Calculated properties

| Compound | Symmetry | Case | Functional | Remark | Result | observed |
|---|---|---|---|---|---|---|
| MgZn2O3 | Pmm2, no. 25 | sulfur substitutional on oxygen (site 4 of 4), 1/24 substitution | DFT-LDA | doubtful: it includes the strain energy of another functional's geometry | substitutional energy 3.04 eV | - |
| ZnAl3C3 | R3m, no. 160 | - | RPBE | doubtful | DOS within ~0.4 eV of EF 0.387 states/eV per atom | - |
| RuNiGe2 | Pmn21, no. 31 | (100) surface, thickness t = 9.4 Å | DFT (PBEsol) | - | theoretical band gap 0.00 eV | - |
| Ga2NP | P3m1 | C substituting for N, 1 in 9 | DFT (PBE) | - | a 3.531 angstrom; c-axis lattice parameter 5.957 angstrom; average of the 4 shortest interatomic distances from the doping site 2.046 angstrom; change in cell volume per atom -0.340 % | - |
| cubic Laves phase CaIr2 | - | neutral calcium vacancy, supercell size: 24 atoms, chemical potential limit: Ca-rich | DFT (PBE) | doubtful: it includes the strain energy of another functional's geometry | E_form 3.49 eV | - |
| InS | - | sheet | HSE06@PBE | - | theoretical band gap 2.82 eV | - |
| Lu2Si4TaNbO16 | P-4m2, no. 115 | - | DFT (PBEsol) | - | mean clamped-ion dielectric constant 4.310; mean long-wavelength refractive index 2.076; birefringence (ne − no) 0.086 | - |
| L12 Ag3Au | Pm-3m, no. 221 | (111) surface, thickness t = 4.8 Å | DFT (PBE) | - | surface energy 0.74 J/m^2 | - |
| Ti | P6/mmm, no. 191 | (11-20) surface, thickness t = 11.4 Å | DFT (PBE) | - | surface energy 2.06 J/m^2 | Ti (phase not stated): mean surface energy = 1.7 J/m² (high temperature, printed temperature unit doubtful) |
| Zn3SSeTe | P3m1 | (11-20) surface, 4.0 Å film | DFT (PBEsol) | - | theoretical band gap 2.56 eV | - |
| TiO2 | P3121, no. 152 | phosphorus substitutional on oxygen, 1/18 substitution | r2SCAN meta-GGA | doubtful: it includes the strain energy of another functional's geometry | substitutional energy 5.74 eV | - |
| HfTi2Ta2NbN6 | Pmm2, no. 25 | - | r2SCAN meta-GGA | - | DOS within ~0.4 eV of EF 0.379 states/eV per atom | - |
| Sc3CuS3Te2 | P-62m, no. 189 | - | DFT (PBE) | - | me* 1.39 mₑ | - |
| Hf2SnGeO8 | Pm, no. 6 | - | DFT-LDA | - | mean Sn–neighbor distance (7 nearest neighbors) 2.150 angstrom; mean Ge–neighbor distance (7 nearest neighbors) 2.065 angstrom | - |
| RuNiSnSi | Pmn21, no. 31 | (100) surface, thickness t = 5.5 Å | r2SCAN meta-GGA | - | surface energy 1.79 J/m^2 | - |
| NiCuAl2 | Cm, no. 8 | (010) surface, thickness t = 8.7 Å | DFT (PBE) | - | DOS within ~0.2 eV of EF 0.406 states/eV per atom | - |
| Ga3PBi2 | Imm2, no. 44 | (100) surface, thickness t = 6.4 Å | DFT (PBEsol) | - | mean nearest-neighbour distance 2.484 angstrom; slab thickness d between the centres of the outermost atoms 4.915 angstrom; shortest interatomic distance 2.330 angstrom | - |
| PtNiSi2 | Pmn21, no. 31 | - | r2SCAN meta-GGA | - | DOS within ~0.2 eV of EF 0.234 states/eV per atom | - |
| FeB-type TiSi | - | (010) surface, thickness t = 5.4 Å | DFT (PBE) | doubtful: it includes the strain energy of another functional's geometry | surface energy 1.90 J/m^2 | - |
| Al13Os4 | P-1, no. 2 | neutral aluminum vacancy (site 4 of 7), 34-atom supercell | r2SCAN meta-GGA | - | DOS within ~0.4 eV of EF 0.292 states/eV per atom | - |
| Al4C3 | C2/m, no. 12 | germanium substitutional on aluminum (site 1 of 2), doped at 1 in 16, biaxially strained by +1.2% in the (11-20) plane | PBE+D3 | doubtful: it includes the strain energy of another functional's geometry | substitutional energy 2.33 eV | - |
| NdB6 | Pm-3m | neutral B vacancy, 28-atom cell | DFT (PBEsol) | - | spin polarization near EF 83.83 %; net μ_spin per cell 13.27 Bohr magnetons; highest spin moment of any atom 3.057 Bohr magnetons | - |
| wurtzite MgO | - | (11-20) surface, thickness t = 8.3 Å | rigid-ion Morse (force field) | - | surface energy 1.28 J/m^2 | MgO (Fm-3m): mean surface energy = 1.15 J/m² (surface enthalpy, heat of solution) |
| Zn3SSe2 | Cmc21, no. 36 | (100) surface, thickness t = 17.6 Å | revPBE | doubtful: it includes the strain energy of another functional's geometry | surface energy 0.25 J/m^2 | - |
| Na2GeTeO6 | R3, no. 146 | - | DFT (PBEsol) | - | atomic volume 12.2 Å3/atom | Na2GeTeO6 (P-31c): volume = 11.96 Å³/atom (diffraction) |
| BaFe2PAs | I4mm, no. 107 | (100) surface, thickness t = 5.7 Å | revPBE | doubtful | DOS within ~0.2 eV of EF 1.194 states/eV per atom | - |
| Ge2N2O | Cmc21, no. 36 | - | MACE-MPA-0+D3(BJ) (machine-learned potential) | - | modulus of rigidity (Hill average) 51.72 GPa; E_Hill 129.1 GPa | - |
| InGaSSe | R3m, no. 160 | two-dimensional crystal, 1L | rev-vdW-DF2 | - | theoretical band gap 1.27 eV | - |
| Na3AgGe2S6 | P1, no. 1 | - | MACE-MPA-0 (machine-learned potential) | - | Debye temperature from elastic wave velocities 222.4 K | - |
| pyrite-type CdS2 | - | (001) surface, thickness t = 15.7 Å | DFT (PBE) | - | IP 4.92 eV | - |
| Hf4ZrC5 | C2/m, no. 12 | neutral hafnium self-interstitial, 30-atom supercell | r2SCAN meta-GGA | - | DOS within ~0.4 eV of EF 0.204 states/eV per atom | - |
| Pb3S2Se | P-3m1, no. 164 | neutral lead antisite on the selenium site, 36-atom supercell | DFT (PBE) | - | theoretical gap between the highest occupied and lowest unoccupied levels 0.000 eV | - |